Calculated properties

HLE17 run on demicheleite-(Cl) (BiClS), point defect Mg_Bi, 1 in 8 finished: calculated widest gap near the Fermi level = 2.274 eV, calculated gap between filled and empty levels = 0.000 eV [expt.: undoped BiClS (Pnma): band gap 1.89 eV (experimental value quoted from Springer Materials)]
MACE-MPA-0 (machine-learned potential) run on orthorhombic Co2MgSc (Cmcm, #63) finished: bulk modulus = 105 GPa
GGA-PBEsol run on (010)-oriented monoclinic BaCrCuTe3 surface (P21/m, #11), 4.2 Å film finished: electron affinity = 4.28 eV
HSE run on rutile O2Ru finished: density of states within about 0.4 eV of the Fermi level = 0.235 states/eV per atom
HSE run on monoclinic ordered Pt3Ge1.5Si0.5 (C2/m, #12), neutral point defect Ge_Pt (next to 3 Ge, 5 Pt and 2 Si), 30-atom cell, from the pure elements (remark: doubtful: it includes the strain energy of another functional's geometry) finished: formation energy = 1.93 eV
r²SCAN+D3(BJ) run on rhombohedral PSYZn (R-3m, #166) finished: volume = 21.6 Å³ per atom
HSE run on LaSb5O12 (R-3m) finished: calculated widest gap near the Fermi level = 4.773 eV, calculated gap between filled and empty levels = 4.773 eV
GGA-PBEsol run on trigonal CuIn3La3Pd2 (P31m, #157), neutral point defect v_In, 27-atom cell finished: density of states within about 0.4 eV of the Fermi level = 0.610 states/eV per atom
r²SCAN run on orthorhombic CdCu2GeS2Te2 (Fmm2, #42), point defect O_S, 1 in 8 (remark: doubtful: the result may have an error that comes from the set-up or the analysis) finished: mean distance from the doped site to its 4 nearest neighbours = 2.369 Å
r²SCAN run on rhombohedral S2Sc4Se (R-3m, #166), neutral point defect v_S, 28-atom cell finished: density of states within about 0.4 eV of the Fermi level = 0.647 states/eV per atom
HSE run on (010)-oriented orthorhombic Co2Ga5La surface (Immm, #71), 10.2 Å film finished: density of states within about 0.2 eV of the Fermi level = 0.357 states/eV per atom
r²SCAN run on tetragonal GeNiPd (P4/nmm, #129), point defect Al_Pd, 1 in 8 finished: density of states within about 0.4 eV of the Fermi level = 0.375 states/eV per atom
SOGGA run on trigonal Fe2Si (P-3m1, #164) finished: density of states within about 0.2 eV of the Fermi level = 0.588 states/eV per atom, spin polarisation near the Fermi level = 51.44 %, largest spin moment on one atom = 2.530 μB
r²SCAN run on monoclinic ordered Ag4Al0.5Ga2.5 (Pm, #6) finished: density = 8.649 g/cm³, mean distance to the nearest neighbour = 2.788 Å, lattice constant a = 5.087 Å, lattice constant b = 2.971 Å, lattice constant c = 15.83 Å, β of the conventional cell = 96.20 °
GGA-PBEsol run on CuInS2, (010) film, about 8 Å thick (on the ordered crystal's own axes), with O for the outermost S finished: electron affinity = 4.41 eV
r²SCAN run on Ti3Fe8Al (P3m1), neutral Al-on-Fe antisite (site 2 of 4), 36-atom cell (remark: doubtful) finished: density of states within about 0.4 eV of the Fermi level = 0.597 states/eV per atom, spin polarisation near the Fermi level = -10.46 %, net spin moment of the cell = 39.69 μB, largest spin moment on one atom = 2.531 μB
SevenNet-l3i5+D3(BJ) (machine-learned potential) run on rhombohedral CsF3Sr (R-3c, #167), neutral point defect Li_i, 30-atom cell, from the pure elements finished: formation energy = -0.75 eV
SG4 run on (110)-oriented cubic CaGa2Mg surface (Fm-3m, #225), 7.3 Å film finished: work function = 3.59 eV
HSEsol run on Y3PtPd2Sn3 (P31m), neutral Pt-on-Pd antisite, 27-atom cell finished: density of states within about 0.4 eV of the Fermi level = 0.290 states/eV per atom
LDA run on monoclinic ordered InP0.8As0.2 (C2/m, #12), neutral point defect O_i, 30-atom cell, from the pure elements (remark: doubtful: it includes the strain energy of another functional's geometry) finished: formation energy = -2.56 eV
r²SCAN run on (001)-oriented tetragonal Te4Zr5 surface (I4/m, #87), 7.6 Å film finished: work function = 3.64 eV
GGA-PBEsol run on cubic Au3In4Mg4PdZr4 (P-43m, #215) finished: volume = 19.6 Å³ per atom
HSE run on monoclinic Ac4Ag3CuO4S3Se (Cm, #8) finished: energy of mixing from Ac4Cu4O4SeS3 and Ac4Ag4O4SeS3 in the I4mm structure = 8.992 meV/atom
HSE run on Al8PAs6Sb (Pmm2), Te substituting for Sb, 1 in 4 finished: calculated widest gap near the Fermi level = 1.585 eV, calculated gap between filled and empty levels = 0.000 eV
r²SCAN run on triclinic Cd2O7P2 (P-1, #2) finished: lattice constant a = 6.623 Å, lattice constant b = 6.653 Å, lattice constant c = 6.799 Å
r²SCAN run on (001)-oriented cubic GeV surface (P213, #198), 7.2 Å film finished: density of states within about 0.2 eV of the Fermi level = 0.692 states/eV per atom
MACE-MPA-0 (machine-learned potential) run on orthorhombic BaIn2Ir (Cmcm, #63) finished: formation energy = -0.38 eV per atom
GGA-PBEsol run on (010)-oriented monoclinic CuMnSrTe3 surface (P21/m, #11), 4.1 Å film finished: electron affinity = 4.82 eV
LDA run on trigonal ordered In0.375Ga0.625Sb (P3m1, #156), neutral point defect v_Sb (site 8 of 8), 48-atom cell, from the pure elements (remark: doubtful: it includes the strain energy of another functional's geometry) finished: formation energy = 2.16 eV
GGA-PBEsol run on orthorhombic Al4Ca2IrPt3 (C222, #21), point defect Sn_Al (site 1 of 3), 1 in 12 finished: substitution energy = 0.75 eV
HSE run on Ca2PtAu (Amm2), (010) surface, 5.8 Å film finished: calculated band gap = 0.00 eV
SG4 run on AlW2, (11-20) thin film, about 13 Å thick ({110} on the underlying cubic axes), with Pt for the outermost Al finished: work function = 4.96 eV